LiNbN2 in P21/m
functional: r2SCAN+rVV10
cell volume per atom: 10 Å³ per atom

RbPt4Pb in Cmmm
functional: DFT-LDA
calculated density: 14.46 g/cm3
DOS(E_F): 0.48 per eV per atom

LaPtSi2 in Cmcm
functional: r2SCAN meta-GGA
calculated density: 8.23 g/cm3
E_compound − E_competing phases: -23 meV/atom
E_coh: 5.84 eV atom⁻¹
DOS(E_F): 0.33 per eV per atom

LiOH·H2O in Cm
functional: r2SCAN+rVV10
formation energy from the elements: -1.3 eV atom⁻¹
observed: LiOH(H2O) (C2/m): formation enthalpy = -188.77 kcal/mol (single crystal, 298 K)

alpha-NaMnO2 in C2/m
functional: GGA-PBE
calculated density: 4.05 g/cm3
E_coh: 4.53 eV atom⁻¹
observed: NaMnO2 (β, Pmmn): density = 4.2 g/cm³

BaAuSn3 in I4mm
functional: r2SCAN meta-GGA
magnetic moment per atom: 0.0 Bohr magnetons per atom

TlMnZrF7 in Cmcm
functional: r2SCAN+U
remark: the magnetic order is undecided
maximum atomic magnetic moment μ_max: 4.30 μ_B
μ_0M_s: 0.38 T
energy gain of the FM state over the most stable alternative spin configuration: 0.0 meV per magnetic atom

CoSbS in P213
functional: r2SCAN+rVV10
magnetic moment per atom: 0.0 Bohr magnetons per atom

EuPO3 in P21/c
functional: r2SCAN meta-GGA
calculated density: 5.07 g/cm3
E_coh: 5.61 eV atom⁻¹

Na9Fe3S8 in Cm
functional: r2SCAN meta-GGA
maximum atomic magnetic moment μ_max: 3.44 μ_B
μ_0M_s: 0.00 T
energy gain of the FM state over the most stable alternative spin configuration: -10 meV per magnetic atom

LiBeBO3 in Cc
functional: r2SCAN meta-GGA
cell volume per atom: 8 Å³ per atom
observed: LiBeBO3 (P-1): volume = 8.54 Å³/atom (293 K, diffraction)

LiMnS2 in Pnnm
functional: r2SCAN meta-GGA
cell volume per atom: 16 Å³ per atom

TiVBr2Cl2 in P2/m
functional: r2SCAN+U+rVV10
computed smallest direct band-gap energy E_g,dir: 2.27 eV

CsSiON in Pca21
functional: r2SCAN meta-GGA
magnetic moment per atom: 0.0 Bohr magnetons per atom

RbInSn2Br6 in Pmc21
functional: r2SCAN+rVV10
cell volume per atom: 35 Å³ per atom

Fe2S3 in Cmc21
functional: r2SCAN+rVV10
bulk elastic modulus: 29 GPa

K2Cu(CO3)2 in Fdd2
functional: r2SCAN meta-GGA
computed smallest direct band-gap energy E_g,dir: 1.90 eV

BiAsI5Cl in P-1
functional: r2SCAN+D4
formation energy from the elements: -0.5 eV atom⁻¹

TbCd3 in P63/mmc
functional: r2SCAN meta-GGA
cell volume per atom: 23 Å³ per atom
observed: volume = 23.12 Å³/atom (diffraction)

Hg3Te2I2 in Imma
functional: r2SCAN+D3
cell volume per atom: 36 Å³ per atom
observed: Hg3Te2I2 (C2/c): volume = 34.77 Å³/atom (diffraction)

Na2BaCoV2O8 in P-3
functional: r2SCAN+U
formation energy from the elements: -2.5 eV atom⁻¹

Ca5B2N4(N3)3 in R-3m
functional: GGA-PBE
magnetic moment per atom: 0.0 Bohr magnetons per atom

BiF5 in Pmmn
functional: r2SCAN+D4
formation energy from the elements: -1.7 eV atom⁻¹

CuMnF6 in P-1
functional: r2SCAN+U
computed smallest direct band-gap energy E_g,dir: 0.48 eV

SrHfV2O8 in C2/m
functional: GW (G₀W₀@r2SCAN)
computed E_gap: 5.3 eV

Ca2AlMoO6 in P21/c
functional: r2SCAN+U
cell volume per atom: 11 Å³ per atom

Ba3TiS5 in I4/mcm
functional: an optimally tuned hybrid with spin-orbit coupling
computed E_gap: 2.8 eV

LiScS2 in R-3m
functional: DD-r2SCANH
computed E_gap: 2.9 eV

CaSc2HfO6 in P21
functional: r2SCAN meta-GGA
computed smallest direct band-gap energy E_g,dir: 4.74 eV

Hf2Au in I4/mmm
functional: r2SCAN meta-GGA
cell volume per atom: 20 Å³ per atom
observed: volume = 20.19 Å³/atom (diffraction)

MnSb2F12 in P-1
functional: r2SCAN+U+rVV10
bipolar splitting energy: 0.00 eV

CrCl in P4/nmm, transition: Néel
functional: r2SCAN+U fit to orders
Weiss constant from a fit to ordered spin states: -1291 K
magnon bandwidth from energy mapping: 113 meV
magnon speed from a fit to the energies of magnetic configurations: 37.5 km/s